First-principles data

With LAK, we obtain for chiolite (Al3Na5F14) a ΔHf of -3.6 eV per atom. In experiments on Al3Na5F14 (P4/mnc), the formation enthalpy is -7581.4 kJ/mol (chiolite, single crystal, 298.15 K, solid-electrolyte emf).

Calculations on 1T-VSe2 [P-3m1] with PBEsol yield a bulk modulus B0 of 37 GPa. When it is measured, the bulk modulus is 46.5 GPa (1T trigonal, 300 K, high-pressure powder x-ray diffraction).

Calculations on calcite-type VBO3 [R-3c, No. 167] with PBEsol yield a V/N of 9 A^3/atom. In experiments on VBO3 (R-3c), the volume is 8.64 Å³/atom (diffraction).

With r²SCAN, we obtain for Tl3AsSe3 [R3m] a bulk modulus B0 of 18 GPa.

Calculations on Tl2Cu2SnS4 [Ibam] with LAK yield a V/N of 25 A^3/atom. As measured, it has a volume of 22.58 Å³/atom (175 K, diffraction).

With revPBE+D3, we obtain for CeB4 [P4/mbm, No. 127] a net magnetization of 0.0 μ_B/atom.

With r²SCAN0, we obtain for In2Li2SiS6 [Cc, No. 9] an a of 12.127 Å, a b of 7.061 Å, a cell parameter along the c axis of 12.107 Å and a β of 110.02 degrees. Measurements on In2Li2SiS6 (Cc) find a = 12.074, b = 7.022, c = 12.08 Å (single crystal, 296 K, single-crystal diffraction, on the paper's own axes).

With G₀W₀@r²SCAN, we obtain for Sn2ZnNa2S6 [Fdd2, No. 43] (on the r2SCAN+rVV10 structure) a computed band gap Eg of 3.4 eV. As measured, it has a band gap of 2.71 eV (orthorhombic).

Calculations on AuRbI3 [C2/m, No. 12] with PBEsol yield an a of 13.342 Å, a b of 7.897 Å, a cell parameter along the c axis of 8.425 Å and a β of 118.51 degrees. As measured, AuRbI3 (C2/m) has a = 13.447, b = 7.873, c = 8.767 Å (single crystal, 200 K, single-crystal X-ray diffraction, on the paper's own axes).

Calculations on AlTi2C MAX phase with vdW-DF3-opt2 yield a bulk modulus B0 of 142 GPa. Experiment gives it a bulk modulus of 144 GPa (MAX phase).

Calculations on ZnBa2Si2O7 [C2/c, No. 15] with HSEsol yield an electronic part of the relative permittivity (εel) of 2.92.

Calculations on barium hexaferrite (Fe12BaO19) with r²SCAN yield a computed direct band gap of 1.28 eV.